Calculated properties

compound, space group, system, measured, method, remark, computed band gap [eV]
HfAuNiZn, "F-43m, cubic", -, -, PBEsol, -, 0.00
Ga3AlBi3As, "Pm, monoclinic", -, -, rVV10, -, 0.00
Li2AlInSe4, "I-4, tetragonal", -, -, HSE06, -, 3.20
In4GaPAs4, R3m, +1.5% biaxial strain in the (0001) plane, -, HSE06, -, 0.45
Hg2Cd4S3Se3, "P3m1, trigonal", on the lattice of Hg2Zn4S3Se3, -, sX-LDA, -, 1.00
Na2YBiTe4, "P2/m, monoclinic", +2% biaxial strain in the (100) plane, -, HSE06, -, 1.75
B20 RuGe, "P2_13, cubic", "+2% uniaxial strain along [111], other dimensions held", "unstrained RuGe (B20 cubic, P213): band gap 0.15 eV (ceramic, electrical resistivity)", HSE06, doubtful, 0.55
LiZrIrGe, F-43m, -, -, HSE06, -, 2.32
HfZr4Se10, P-3m1, "+3% uniaxial strain along [11-20], other dimensions held", -, PBE0-1/3, -, 2.15
ZrGe, Cmcm, -, "ZrGe (Pnma): band gap 0 eV (metallic, no gap)", vdW-DF-cx, -, 0.00
In3BAs4, Pmm2, -, -, HISS, -, 0.81
LaMgNi2Ga2, P-3m1, at 3 GPa, -, HSE06, -, 0.00
SnPbGe2, "Pmc2_1, orthorhombic", -, -, MGGAC, -, 0.00
MgZnSe2, R-3m, "+2% biaxial strain in the (0001) plane, other dimensions held", -, HSE06, -, 1.17
β-cristobalite SiO2, "I-42d, tetragonal", +1% uniaxial strain along [100], "unstrained SiO2 (amorphous, fused silica): band gap 9.0 eV (298 K)", GLLB-SC, -, 10.27
La2ScAlO6, "P-6m2, hexagonal", -, -, revPBE0+SOC, -, 3.71
NaBC, "P-6m2, hexagonal", -, -, HSE03, -, 0.80
Cs2NaCaF6, Fm-3m, at 6 GPa, -, HSE12s, -, 0.00
NbMoCN, "R3m, rhombohedral", at 5 GPa, -, HSE06, -, 0.00
CsKBaMnBr6, "P3m1, trigonal", -, -, B1WC, -, 4.12
LaPtAs, I41md, -, -, PBEsol, -, 0.00
AgPbTeF, P4/nmm, at 6 GPa, -, HSE12s, -, 1.30
SnRuGe, "F-43m, cubic", -, -, HSE06, -, 0.00
Rb2PdC2, "P-3m1, trigonal", on the lattice of K2PdC2, "Rb2PdC2 (P-3m1): optical gap 2.77 eV (at the absorption edge's inflection point, at an unstated temperature, by diffuse reflectance, on a powder)", GW (G₀W₀@HSE06), -, 3.01
In2Al2PAs3, P3m1, -1.2% biaxial strain in the (10-10) plane, -, DD-RSH-CAM, -, 1.71
LaYO3, "P3m1, trigonal", -0.75% biaxial strain in the (0001) plane, -, HSE06, -, 5.53
TaP, I41md, "-3.6% uniaxial strain along [001], other dimensions held", "unstrained TaP (I41md): band gap 0 eV (metallic, no gap)", revTPSS, -, 0.00
Ba2Al3Ge, "P-6m2, hexagonal", -, -, r2SCAN, -, 0.00
Ta4CuIrAl4, "Amm2, orthorhombic", -, -, r²SCAN+rVV10, -, 0.00
MgLu3O, "Pmmm, orthorhombic", -, -, PBEsol, -, 0.00
Si3Sb4, Fd-3m, -, -, HSE12s, -, 0.00
LaLu3N2Se2F2, "Cm, monoclinic", -0.5% biaxial strain in the (010) plane, -, DD-r²SCANH+SOC, -, 3.04